DFT results

Mn2FeCo (space group No. 123), -2% strain applied along the [001] axis
functional: MACE-MPA-0 (machine-learned potential)
average volume per atom: 12 Å^3/atom

CoCuSi4 (space group No. 166), +4.5% isotropic strain within the (0001) plane
functional: DFT (PBE)
average volume per atom: 15 Å^3/atom

CoNiB2 (space group No. 123)
functional: PET-OMat-S (machine-learned potential)
elastic stiffness c44: 59.97 GPa
Poisson's ratio (Hill): 0.415
polycrystalline longitudinal elastic wave velocity vl: 6.943 km/s
polycrystalline transverse sound velocity: 2.651 km/s
Debye temperature derived from elastic moduli: 451.6 K

rock salt tantalum carbide
functional: SevenNet-l3i5 (machine-learned potential)
average volume per atom: 11 Å^3/atom
expt.: volume = 11.04 Å³/atom (diffraction)

InCu3O2 (space group No. 67)
functional: DFT-LDA
remark: doubtful: it relaxed to a cell whose proportions differ from the given one's by over 8%
average volume per atom: 14 Å^3/atom

RuPtCu2Al8 (space group No. 5)
functional: DFT (PBEsol)
density of states N(E) averaged over approximately EF ± 0.4 eV: 0.451 states/eV per atom

rock salt potassium iodide, under 4 GPa
functional: DFT (r2SCAN)
length of lattice vector a: 6.643 Å
volumetric mass density: 3.761 g/cm³
mean NN distance: 3.322 Å
min. K–1NN distance: 3.322 Å
maximum distance from K to its first-shell neighbors: 3.322 Å
ΔV/V: -17.91 %
expt.: KI (Fm-3m) at ambient pressure: a = 7.06 Å, density = 3.13 g/cm³ (theoretical density)

α-quartz germanium dioxide
functional: DFT (PBE)
computed energy band gap: 3.4 eV
expt.: band gap = 6.6 eV (hexagonal, quartz type)

TaMoCo6 (space group P-6m2), -2.25% biaxial strain in the (0001) plane, other dimensions held
functional: DFT (PBEsol)
density of states N(E) averaged over approximately EF ± 0.2 eV: 0.920 states/eV per atom
elastic strain energy: 26.14 meV per atom
mean in-plane normal stress in the tension-positive convention: -17.52 GPa

TaNb2 (space group No. 69)
functional: revPBE
density of states N(E) averaged over approximately EF ± 0.2 eV: 1.460 states/eV per atom
mean Fermi velocity ⟨vF⟩: 4.625 10⁵ m/s

HfVCd (space group No. 107)
functional: DFT (r2SCAN)
density of states N(E) averaged over approximately EF ± 0.2 eV: 0.883 states/eV per atom
mean Fermi velocity ⟨vF⟩: 2.805 10⁵ m/s

ordered Hf0.5Zr0.5TaS4 (space group No. 89)
functional: DFT (PBE)
remark: doubtful: the average over energy may be far from the value at the Fermi level itself, and can even change the other way
density of states N(E) averaged over approximately EF ± 0.4 eV: 0.559 states/eV per atom

Sc3SbSe3Te3 (space group No. 8)
functional: DFT (PBEsol)
mean distance d_avg of the 6 nearest atoms from the Sc site: 2.817 Å

RbLuSeTe (space group No. 25)
functional: PW91
computed smallest valence-to-conduction band gap at the same k-point: 1.676 eV

La4Y2O9 (space group No. 12)
functional: MACE-MPA-0 (machine-learned potential)
average volume per atom: 16 Å^3/atom

NbAs (space group I41md)
functional: optB88-vdW
remark: without LO-TO splitting
highest optical phonon frequency at Γ: 265 1/cm
expt.: highest zone-centre phonon = 268.2 cm⁻¹ (non-centrosymmetric body-centred tetragonal (NbAs type), single crystal, 300 K, polarized micro-Raman)